Simulation summary

[r2SCAN] Ta8Sn (R-3, #148): shear modulus μ = 57 GPa, Young's modulus = 157 GPa
[r2SCAN] Ag2S3 (Fdd2, #43): shear modulus μ = 8 GPa, Young's modulus = 21 GPa
[r2SCAN] Hf5Ge2Si2 (Pnma, #62): shear modulus μ = 84 GPa, Young's modulus = 210 GPa
[r2SCAN+U] spinel Co3O4: shear modulus μ = 89 GPa, Young's modulus = 235 GPa [measured: shear modulus 83.7 GPa (polycrystal, 295 K, resonant ultrasound spectroscopy), Young's modulus 219 GPa (polycrystal, 295 K, resonant ultrasound spectroscopy)]
[r2SCAN] Ti3ON3 (I-43m, #217): shear modulus μ = 125 GPa, Young's modulus = 304 GPa
[r2SCAN+rVV10] TiO(SO4) (C2/c): shear modulus μ = 50 GPa, Young's modulus = 124 GPa
[r2SCAN] NiGaO3 (P-1, #2): shear modulus μ = 97 GPa, Young's modulus = 254 GPa
[r2SCAN+rVV10] Zn(NH3)CO3 (Pna2_1, #33): shear modulus μ = 10 GPa, Young's modulus = 27 GPa